DFT (PBEsol) gives LaYTaNbO8 in C2, #5 a hole effective mass m_h* harmonically averaged over directions of 1.957 m_0 and a mixing enthalpy with respect to C2 LaYNb2O8 and C2 LaYTa2O8 of 0.007 meV atom⁻¹.
DFT (PBE) gives Ba2Ag2PBi in P-6m2, #187 (remark: doubtful) a near-Fermi-level density of states (DOS, window half-width ≈ 0.4 eV) of 0.129 states/eV per atom.
SevenNet-l3i5+D3(BJ) (machine-learned potential) gives a sheet of BiSbTe3 in P2/m, #10 (2 ML) a cleavage energy of 0.45 J/m^2.
DFT (PBE) predicts that FeTi2S2Se2 in C2/m (remark: doubtful: it includes the strain energy of another functional's geometry) has an E_form of -0.99 eV per atom.
DFT (PBEsol) predicts that a (10-10)-oriented NiAs-type SnCu surface (film 7.1 angstroms in thickness) has a near-Fermi-level density of states (DOS, window half-width ≈ 0.2 eV) of 0.494 states/eV per atom.
In the lab, NbP (I41md) shows a C44 of 109 GPa (tetragonal non-centrosymmetric, single crystal, 77 K, ultrasound pulse-echo). DFT (PBEsol) predicts that NbP (niobium phosphide) in I41md, #109 (remark: doubtful) has an elastic stiffness coefficient c44 of 87.50 GPa, a Poisson's ratio from the Hill-averaged bulk and shear moduli of 0.280, a v_L (polycrystal) of 7.186 km s⁻¹, a S-wave velocity of the polycrystalline material of 3.970 km s⁻¹ and a θ_D from the mean sound velocity of 527.6 K.
DFT (PBE) predicts that neutral v_H (10-fold site) in HfVH4 in R-3m, #166 (24-atom supercell, elemental reference states) has a defect formation enthalpy ΔH_f of 0.57 eV.
DFT (PBE) gives a (010) film of TaW (≈9-Å-thick layer, film plane {110} in the underlying cubic frame) an electron work function of 4.76 eV.
PET-OMat-S (machine-learned potential) gives the (001) surface of Ru2GeSi in P21 (14.3 Å film) a surface energy of 2.03 J/m^2.
DFT (PBE) predicts that a (001)-oriented tetragonal strontium molybdate surface (film 12.2 angstroms in thickness) has a computed E_g (direct) of 3.628 eV.
r2SCAN+rVV10 gives Sn2S3Se in R-3m (remark: doubtful: it includes the strain energy of another functional's geometry) an E_form of -0.54 eV per atom.
DFT (PBE) predicts that neutral V_P in InBPSb in R3m, #160 (simulation box of 28 atoms) has a net spin magnetization integrated over the cell of 1 μ_B and a largest local spin magnetic moment μ_spin of 0.248 μ_B.
PET-OMat-S (machine-learned potential) predicts that Hf8Al3Ge in P422 has a cell volume per atom of 20.1 Å3/atom.
r2SCAN meta-GGA gives the (100) surface of PdNiGeSi in Pmn21 (10.0 Å film) (remark: doubtful: it includes the strain energy of another functional's geometry) a surface energy of 1.38 J/m^2.
DFT (PBEsol) gives ScCu2N2Cl in P-6m2, #187 a near-Fermi-level density of states (DOS, window half-width ≈ 0.2 eV) of 0.905 states/eV per atom, a shear modulus (VRH average) of 48.21 GPa, a Hill Young's modulus E_H of 129.3 GPa, an elastic stiffness coefficient c11 of 198.4 GPa, an elastic stiffness coefficient c12 of 90.88 GPa and an elastic stiffness coefficient c13 of 93.51 GPa.
DFT (PBE) predicts that the (010) surface of WCrGe2Si2 in Amm2 (4.6 Å film) (remark: doubtful) has an electron work function of 4.48 eV.
DFT (PBE) predicts that a (10-10)-oriented CuZn surface in R-3m, #166 (film 6.0 angstroms in thickness) (remark: doubtful) has a near-Fermi-level density of states (DOS, window half-width ≈ 0.2 eV) of 0.350 states/eV per atom.
DFT (PBE) gives Li_Hg in ordered Hg0.5Zn0.5S0.5Te0.5 in R3m, #160 (on 1 of 7 sublattice sites) a substitution energy E_sub of -1.24 eV.
When PbTe (Fm-3m) is measured, the volume is 33.36 Å³/atom (120 K, diffraction). DFT (PBEsol) predicts that rock salt lead(II) telluride in Fm-3m, #225 has a cell volume per atom of 33.4 Å3/atom.
DFT (PBE) gives the (110) surface plane of LaAlGe (lanthanum aluminum germanide) in I41md, #109 (film 7.7 angstroms in thickness) a near-Fermi-level density of states (DOS, window half-width ≈ 0.2 eV) of 0.524 states/eV per atom.
PBE+D3(BJ) predicts that a neutral Se vacancy (site 3 of 3) in Sb2TeSe in P3m1 (36-atom cell) has an average outward relaxation of the first-neighbor shell around the defect of -0.159 Å and a largest host-atom relaxation distance of 0.353 Å.
SevenNet-l3i5 (machine-learned potential) predicts that MgCd2Hg3O6 in Cm, #8 has a cell volume per atom of 16.9 Å3/atom.
Experiment gives SnO (P4/nmm) a band gap of 0.7 eV (indirect, approximate). PBE+D3(BJ) gives SnO (stannous oxide) in Pmn21, #31 a computed max. energy gap near E_F of 1.278 eV and a computed energy of the lowest unoccupied state relative to the highest occupied state of 1.278 eV.
DFT (PBEsol) gives neutral V_S in Ni3S4 (trinickel tetrasulfide) in Fd-3m, #227 (supercell size: 28 atoms, chemical potential limit: Ni-rich) a defect formation enthalpy ΔH_f of 0.71 eV.